{"compound": "rhombohedral PbRh4As", "space_group": "R-3m", "method": "PET-OMat-S (machine-learned potential)", "atomic volume [Å³/atom]": 17.8}
{"compound": "monoclinic SnIn4", "space_group": "C2/m", "method": "GGA-PBE", "atomic volume [Å³/atom]": 27.2}
{"compound": "orthorhombic PbCP2H5I3", "space_group": "Amm2", "method": "r²SCAN", "atomic volume [Å³/atom]": 25.4}
{"compound": "rhombohedral GaNaSTe", "space_group": "R3m", "method": "GGA-PBEsol", "atomic volume [Å³/atom]": 29.5}
{"compound": "tetragonal ordered Ba0.5Ca0.5CdO2", "space_group": "P4/mmm", "method": "GGA-PBEsol", "atomic volume [Å³/atom]": 15.9}
{"compound": "tetragonal SnGaMg6", "space_group": "P4/mmm", "method": "LDA", "atomic volume [Å³/atom]": 21.0}
{"compound": "Mg2TlGa", "space_group": "F-43m", "method": "PET-OMat-S (machine-learned potential)", "atomic volume [Å³/atom]": 23.0}
{"compound": "trigonal InSc4BN6", "space_group": "P3m1", "method": "MACE-MPA-0 (machine-learned potential)", "atomic volume [Å³/atom]": 13.5}
{"compound": "orthorhombic MoNb2Si6", "space_group": "C222", "system": "-1.5% biaxial strain parallel to (001)", "method": "MACE-MPA-0 (machine-learned potential)", "atomic volume [Å³/atom]": 14.0}
{"compound": "YInN2", "space_group": "P4/mmm", "method": "rSCAN", "atomic volume [Å³/atom]": 13.7}
{"compound": "orthorhombic copper selenophosphate", "space_group": "Pmn2_1", "system": "-0.5% biaxial strain parallel to (100)", "experimental value": "unstrained Cu3PSe4 (Pmn21): volume = 20.45 Å³/atom (diffraction)", "method": "r²SCAN", "atomic volume [Å³/atom]": 20.3}
{"compound": "monoclinic ordered Ga0.5Al0.5P", "space_group": "Cm", "method": "GGA-PBE", "atomic volume [Å³/atom]": 20.9}
{"compound": "tetragonal Nb2LaAgO7", "space_group": "I-4m2", "system": "under 2.5 GPa", "experimental value": "Nb2LaAgO7 (I41/acd) at ambient pressure: volume = 14.63 Å³/atom (diffraction)", "method": "LDA", "atomic volume [Å³/atom]": 13.7}
{"compound": "Rb2InCuCl6", "space_group": "Fm-3m", "method": "GGA-PBEsol", "atomic volume [Å³/atom]": 25.0}
{"compound": "tetragonal HfBa3O5", "space_group": "I4/mcm", "method": "SevenNet-l3i5 (machine-learned potential)", "atomic volume [Å³/atom]": 19.5}
{"compound": "KLaSn2O6", "space_group": "P4/mmm", "system": "-1% uniaxial strain along [001]", "method": "GGA-PBEsol", "atomic volume [Å³/atom]": 13.4}